Calculated properties

MgIn₄As₄Se (space group R3m) was studied in hybrid DFT (HSE06), where its volume equals 28.2 Å³ per atom.

B2 RuAl (space group Pm-3m) (+0.5% equibiaxial strain in (110)) was studied in r2SCAN-L, where its volume equals 13.5 Å³ per atom. Experimentally, unstrained RuAl (Pm-3m) has a volume of 13.39 Å³/atom (diffraction).

intermetallic Y₂RuNi₃ (space group R-3m) was studied in TM, where its volume equals 15.5 Å³ per atom.

Within PET-MAD-S 1.6 (machine-learned potential), intermetallic Zr₂AgGa (space group P4/mmm) is found to have a volume of 19.1 Å³ per atom.

Within PET-OMat-S (machine-learned potential), MgAgGaS₃ (magnesium silver gallium sulfide) (space group Cm) is found to have a volume of 22.5 Å³ per atom.

intermetallic Cu₆MgAl (space group Fm-3m) was studied in WC, where its volume equals 12.5 Å³ per atom.

Within LAK, intermetallic Mg₅Zn (space group P-6m2) is found to have a volume of 21.0 Å³ per atom.

Y₂NiZnSi₂ (yttrium nickel zinc silicide) (space group Pmm2) (P = 2.5 GPa) was studied in r2SCAN+rVV10, where its volume equals 18.3 Å³ per atom.

Within HISS, Ga3AlN3Sb (space group R3m) is found to have a volume of 14.8 Å³ per atom.

MgZnCdO3 (space group P1) was studied in DFT (PBEsol), where its volume equals 13.1 Å³ per atom.

CsKPdGe₂ (cesium potassium palladium germanide) (space group P-6m2) (+2% equibiaxial strain in (10-10)) was studied in PET-OMAD-S (machine-learned potential), where its volume equals 41.6 Å³ per atom.

Within DFT (PBEsol), intermetallic TiNbMo (space group Imma) is found to have a volume of 17.3 Å³ per atom.